Simulation summary

According to r2SCAN+U, Sr2FeSbO6 (P21/c) (at 300 K) has a lattice thermal conductivity (a) of 2.9 W/(m K), a lattice thermal conductivity (b) of 3.2 W/(m K) and a lattice thermal conductivity (c) of 2.8 W/(m K). According to r2SCAN, BaReH9 (P63/mmc) (remark: without LO-TO splitting) has a top optical phonon of 2130 cm-1. Experiment gives it a highest zone-centre phonon of 1991 cm⁻¹ (powder, Raman spectroscopy). At the HSE06 with spin–orbit coupling level, p-type conduction in Zn3GeF8 (#8) shows a highest power factor over relaxation time (300 K) of 10 ×10¹⁰ W/(m K² s), a highest power factor over relaxation time (600 K) of 16 ×10¹⁰ W/(m K² s) and a highest power factor over relaxation time (900 K) of 18 ×10¹⁰ W/(m K² s). According to HSE06 with spin–orbit coupling, p-type conduction in Ag2HgGeS4 (#7) has a highest power factor over relaxation time (300 K) of 8.5 ×10¹⁰ W/(m K² s), a highest power factor over relaxation time (600 K) of 24 ×10¹⁰ W/(m K² s) and a highest power factor over relaxation time (900 K) of 36 ×10¹⁰ W/(m K² s).